First-principles data

* V<sub>4</sub>MnNi<sub>15</sub> (P4/mmm): r²SCAN V/N 11 Å³/atom
* Na6OSe2 (P-3m1): r²SCAN V/N 20 Å³/atom
* TlCuFeBr<sub>5</sub> (C2/c): r2SCAN+U+rVV10 V/N 29 Å³/atom
* SrNbV<sub>2</sub>O<sub>8</sub> (P-3m1): r2SCAN+U V/N 15 Å³/atom
* Pt<sub>5</sub>GaSi (P4/mmm): r²SCAN V/N 15 Å³/atom
* SiSe<sub>2</sub> (Cmc2<sub>1</sub>): r2SCAN+rVV10 V/N 25 Å³/atom [lab value: SiSe2 (Ibam): volume = 28.28 Å³/atom (diffraction)]
* Sn2AsSe (I41/amd): r2SCAN+rVV10 V/N 25 Å³/atom
* CmTa<sub>2</sub>O<sub>7</sub> (C2/m): r²SCAN V/N 12 Å³/atom
* Pd12Au6Sb (R-3): r²SCAN V/N 16 Å³/atom
* CsTlPuTe<sub>3</sub> (P2<sub>1</sub>/m): r2SCAN+rVV10 V/N 40 Å³/atom
* Pd<sub>6</sub>CuIn<sub>3</sub> (P2<sub>1</sub>/m): r²SCAN V/N 16 Å³/atom
* In5Ga3 (Cmmm): r²SCAN V/N 23 Å³/atom